Simulation summary

[revPBE] orthorhombic HfAl₂SrO₆ (Imm2, orthorhombic): computed bandgap = 4.12 eV
[PBEsol] orthorhombic PbCrO₄ (Cmmm, orthorhombic), +1% (001) biaxial strain: computed bandgap = 0.00 eV; vs experiment: PbCrO4 (P21/c): optical gap 2.3 eV (at room temperature, by optical absorption, on a natural crystal)
[PBE] Hf2Ni2GeSi (Pmn21): computed bandgap = 0.00 eV
[PBE+D3(BJ)] SrCd3O4 (R-3m), on the lattice of SrCa3O4: computed bandgap = 0.42 eV
[HSE06@PBE] monoclinic Al₂GeSiO₇ (Cm, monoclinic): computed bandgap = 5.59 eV
[PBE+D3(BJ)] rhombohedral Bi₂Te₂Se (R3̄m, rhombohedral), (0001) in-plane biaxial strain of -3%, no out-of-plane cell relaxation (remark: doubtful: the gap is so narrow that the bands may be crossed or inverted): computed bandgap = 0.10 eV; vs experiment: unstrained Bi2Te2Se (R-3m): band gap 0.29 eV (maximum of Bi2Te3-Bi2Se3 alloy series, near this composition)
[GW (G0W0 from LDA)] cubic strontium stannate (Pm3̄m, cubic): computed bandgap = 3.18 eV; vs experiment: SrSnO3 (Pnma): band gap 4.0 eV (approximate value)
[rSCAN] hexagonal CdSiO₂ (P6̄m2, hexagonal): computed bandgap = 0.00 eV
[r²SCAN] alpha-zirconium (P6₃/mmc, hexagonal), uniaxial [0001] strain of +1%: computed bandgap = 0.00 eV; vs experiment: unstrained Zr (hexagonal, P63/mmc): band gap 0 eV (a metal, no gap)
[HSE03] tetragonal InScY₂N₄ (I4/mmm, tetragonal): computed bandgap = 1.22 eV
[rev-vdW-DF2] rhombohedral GeSiPAs (R3m, rhombohedral): computed bandgap = 0.00 eV
[HSE06@PBE] tetragonal Zr₂HfSr₃O₉ (P4/mmm, tetragonal), uniaxial [001] strain of +2%: computed bandgap = 5.19 eV
[HSE06@PBE] tetragonal CdLi₂SiSe₄ (I4̄, tetragonal), +2.4% (001) biaxial strain: computed bandgap = 3.28 eV
[r²SCAN] orthorhombic PtIrTa₅Nb (Pmm2, orthorhombic): computed bandgap = 0.00 eV
[vdW-DF-C09] TiTaAl4 (Amm2), -3% uniaxial strain along [010], other dimensions held: computed bandgap = 0.00 eV
[HSE06@PBE] InGaAl8As10 (Cm): computed bandgap = 1.95 eV
[LDA+U] triclinic ordered Hf₀.₇₅Zr₀.₂₅O₂ (P1, triclinic), at the lattice parameters of ZrTi₃O₈: computed bandgap = 4.17 eV
[PBE0] orthorhombic GaInPAs (Pmm2, orthorhombic), uniaxial [010] strain of -1.2%: computed bandgap = 1.60 eV
[B3LYP] tetragonal ordered Na₀.₅Li₀.₅Cl (P4/mmm, tetragonal), -3% (001) biaxial strain: computed bandgap = 7.34 eV
[PBE0@PBE] ZrSnS2Se2 (C2), +3% uniaxial strain along [010], other dimensions held: computed bandgap = 2.70 eV
[r2SCAN+D3(BJ)-ATM] monoclinic ordered Mg₀.₅Zn₀.₅O (C2/m, monoclinic), 10 GPa: computed bandgap = 3.33 eV; vs experiment: Mg0.5Zn0.5O (alloy): band gap 4.5 eV (film, metastable solid solution)
[GW (G0W0 from PBE)] tetragonal B₂PN (P4̄m2, tetragonal), (001) in-plane biaxial strain of -2.4%, no out-of-plane cell relaxation: computed bandgap = 1.16 eV
[PBE0@PBE] wurtzite gallium(III) nitride (P6₃mc, hexagonal), +1.2% (112̄0) biaxial strain: computed bandgap = 3.34 eV; vs experiment: unstrained GaN (hexagonal, P63mc): band gap 3.44 eV (298 K)
[HSE06@PBE] β-NaFeO2-type magnesium silicon nitride, uniaxial [100] strain of -1%: computed bandgap = 5.41 eV; vs experiment: unstrained MgSiN2 (Pna21): band gap 5.6 eV (X-ray emission and absorption)